PBEsol predicts that Al2SSe2 (space group No. 109) (remark: without LO-TO splitting) has a top optical phonon of 496 cm-1.

r²SCAN predicts that Rb2AcYTe3S (space group No. 6) has an energy of formation of -1.79 eV/atom.

Experimentally, ZnO2 (Pa-3) has a band gap of 4.5 eV (nanostructure, optical measurement). GW (G₀W₀@HSE06) gives pyrite-type ZnO2 ((110)-plane biaxial strain: -0.5%) (remark: doubtful: the k-points may have missed a band edge, or a crossing of bands) a calculated band gap of 5.63 eV.

r2SCAN+D3(BJ)-ATM gives Sr3PBr3 (space group Pm-3m) an energy of formation of -2.22 eV/atom.

r²SCAN gives Ra2AsI (space group R-3m) (-3% uniaxial strain along [11-20]) a calculated band gap of 1.45 eV.

r²SCAN predicts that CaZnGa2Al (space group No. 22) has a lattice constant a of 5.869 Å, a lattice constant b of 5.875 Å, a lattice constant c of 11.06 Å, a density of 4.734 g/cm³, a mean distance to the nearest neighbour of 2.655 Å and a mean distance from Zn to its 8 nearest neighbours of 2.758 Å.

r²SCAN predicts that Ta2WMo (space group Fm-3m) has a lowest optical phonon at the zone centre (negative if imaginary) of 166.7 cm⁻¹.

r2SCAN+D3(BJ)-ATM gives ordered Zn2Si0.5Ge0.5O4 (space group No. 216) a mean electronic relative permittivity of 3.863, a long-wavelength refractive index (mean over directions) of 1.965 and a birefringence (extraordinary less ordinary index) of 0.000.

LDA predicts that Pt2CuLi (space group No. 225) (in the Pt2CuZn lattice) has a density of states within about 0.2 eV of the Fermi level of 0.758 states/eV per atom and a mean Fermi velocity of 3.656 10⁵ m/s.

PET-OMAD-S (machine-learned potential) gives Ga3Al2N4P (space group No. 160) (remark: without LO-TO splitting) a top optical phonon of 739 cm-1.

r²SCAN predicts that ZrCo2P2 (space group No. 139) has a lattice constant a of 3.695 Å, a lattice constant c of 9.266 Å, a density of 7.114 g/cm³ and a mean distance to the nearest neighbour of 2.323 Å.

SevenNet-0 (machine-learned potential) predicts that Ta2WO8 (space group No. 8) ((001) in-plane biaxial strain of +2.25%, no out-of-plane cell relaxation) (remark: without LO-TO splitting) has a top optical phonon of 777 cm-1.